formula, symmetry, system, experiment, method, remark, result
BaSrZr2O6, Imm2, +1% uniaxial strain along [100], -, rSCAN, -, volume 14.4 Å³ per atom
B2PSb, Pmc2_1, -, -, CAM-B3LYP, -, calculated smallest direct gap 4.174 eV
YPdGa, P-62m, -1.6% biaxial strain in the (0001) plane, -, r²SCAN, -, volume 19.3 Å³ per atom
CdZn2Se3, P3m1, on the lattice of CdZn2S3, -, PBEsol, without LO-TO splitting, top optical phonon 279 cm⁻¹
NaLi2LaBi2, P-3m1, -, -, r²SCAN, -, elastic constant C13 18.25 GPa; elastic constant C33 65.31 GPa; elastic constant C44 31.71 GPa; Poisson's ratio (Hill average) 0.182; longitudinal speed of sound in a polycrystal 3.495 km/s; transverse speed of sound in a polycrystal 2.180 km/s
Hg3SnTe3S, Cm, -, -, PBEsol, -, energy of formation -0.13 eV per atom
Ca2AuO2Cl, R-3m, -1% biaxial strain in the (0001) plane, -, LDA, doubtful, hole mass (harmonic mean over directions) 6.691 m_e
TcAgF6, R-3, -, -, r²SCAN, -, volume 14.2 Å³ per atom
ScAgSe2, C2/m, -, -, PBEsol, -, longitudinal speed of sound in a polycrystal 3.828 km/s; transverse speed of sound in a polycrystal 2.009 km/s; elastic Debye temperature 237.2 K
UNBr, P4/nmm, -, -, rVV10+SOC, -, net moment 0.57 μB per atom
Cu3Au-type VPt3, -, +2% biaxial strain in the (001) plane, unstrained VPt3 (Pm-3m): volume = 14.59 Å³/atom (diffraction), r2SCAN-L, -, volume 15.4 Å³ per atom
YMnPdP2, I-4m2, on the lattice of YMnNiP2, -, PBEsol, -, mean distance to the nearest neighbour 2.389 Å; mean distance from the Pd site to its 4 nearest neighbours 2.282 Å